DFT results

Crystal; Space group; Case; Functional; Remark; Result; expt.
Hf₂MoC₃; P6₃/mmc; -; r2SCAN meta-GGA; -; mean atomic volume 11.6 Å³ per atom; -
TaNb; P4₂/mmc; (1 1 2) surface plane; r2SCAN meta-GGA; -; specific surface energy 2.50 J/m2; -
TiSeS; Pnma; (0 0 1) surface plane; r2SCAN+rVV10; -; specific surface energy 0.16 J/m2; -
GaCr₈Te₁₆; P3m1; -; r2SCAN+rVV10; the magnetic order is undecided; net magnetization 0.00 μ_B/atom; -
PaGa₃; P6₃/mmc; -; r2SCAN meta-GGA; -; compression modulus 108 GPa; -
SrLaTiN₃; C2/c; -; r2SCAN meta-GGA; -; net magnetization 0.00 μ_B/atom; -
tetragonal rutile SnO₂; -; start: HSE06; G0W0 from HSE06; -; "minimum direct G0W0 band gap (HSE06 starting point) 3.93 eV; minimum direct gap minus fundamental gap (G0W0 on HSE06) 0.00 eV"; band gap 3.64 eV
ZrTaRu₂SbTe; P4̄m2; -; DD-r2SCANH with spin-orbit coupling; -; smallest vertical gap relative to the band gap Eg, both from DD-r2SCANH 0.83 eV; -
Hf₃V₂Si₃; P6₃/mcm; (213̄0) surface plane; r2SCAN meta-GGA; -; workfunction 4.03 eV; -
V2O5; I4/m; -; r2SCAN+D4; -; formation energy -2.46 eV per atom; V2O5 (Pmmn): formation enthalpy -1600 kJ/mol, or -2.3 eV/atom (298 K)
ScIn₃P₄; P6₃mc; -; r2SCAN+rVV10; -; formation energy -0.52 eV per atom; -
Sc₄Zr₅C₆N₂HF; R3m; -; r2SCAN meta-GGA; -; calculated electronic band gap 0.00 eV; -
CaHo₂MgSe₄; I4/mmm; -; r2SCAN meta-GGA; -; "calculated density 6.34 g cm⁻³; energy relative to competing phases 96 meV atom⁻¹; DOS(EF) 0.35 per eV per atom"; -
Ti₂TaO₆; P4₂/mnm; -; r2SCAN meta-GGA; -; mean atomic volume 11.0 Å³ per atom; -
CrSi63; P-43m; -; r2SCAN meta-GGA; -; calculated electronic band gap 0.76 eV; -
HfTi₂O₆; Fddd; -; r2SCAN+rVV10; -; compression modulus 199 GPa; -
Ga8Al7PbAs15S; Cm; -; HSE06 hybrid DFT; -; calculated electronic band gap 1.18 eV; -
chalcopyrite-type LiPN₂; -; (1 0 2) surface plane; r2SCAN meta-GGA; -; ionization energy 5.07 eV; -
GeSi₃C₄; Pmn2₁; (0 1 0) surface plane; r2SCAN+rVV10; -; specific surface energy 2.62 J/m2; -
Na5In2Ga3O10; C2/m; -; HSE06 hybrid DFT; -; "calculated minimum direct band gap 4.38 eV; calculated electronic band gap Eg with SOC included 4.29 eV"; -
MgF2; P2/m; -; r2SCAN+rVV10; -; mean atomic volume 11.2 Å³ per atom; MgF2 (P42/mnm): volume 10.87 Å³/atom (diffraction)
BaMg₂O₃; Immm; (0 0 1) surface plane; r2SCAN meta-GGA; -; specific surface energy 0.93 J/m2; -
Eu2Mo3O12; C2/c; neutral Mo vacancy, Mo-rich; r2SCAN meta-GGA; -; energy of formation 8.08 eV; -
Y₂GaHf₃N₃; C2/m; (2 0 3) surface plane; r2SCAN meta-GGA; -; specific surface energy 1.91 J/m2; -
BaCuN; C2/c; (001) surface; r2SCAN meta-GGA; on the second side of (001), with the saddle 0.46 eV below the gas; NH₃ dissociation barrier starting from the gas-phase molecule at the r2SCAN level 0.00 eV; -
pyrochlore Lu₂Mn₂O₇; -; -; HSE06 hybrid DFT; -; calculated electronic band gap 2.79 eV; -
Lu₂Hf₄Ta₂C₇O; R3̄m; non-spin-polarized; r2SCAN meta-GGA; -; "calculated density 12.82 g cm⁻³; E_coh per atom 7.89 eV per atom; DOS(EF) 0.168 per eV per atom"; -
Lu₃SnNb₃WO₁₆; P2; -; r2SCAN meta-GGA; -; compression modulus 120 GPa; -
Hf₄AsN₄Te; P6̄m2; (0001) surface plane; r2SCAN meta-GGA; -; workfunction 5.47 eV; -
Mg3Ga8Al2Sn3P16; Pmn21; -; r2SCAN meta-GGA; -; formation energy -0.48 eV per atom; -
TiTa2Si6; C222; -; r2SCAN+rVV10; -; compression modulus 184 GPa; -
PdPt₃Sn₄S₄; P1; -; r2SCAN+rVV10; -; formation energy -0.65 eV per atom; -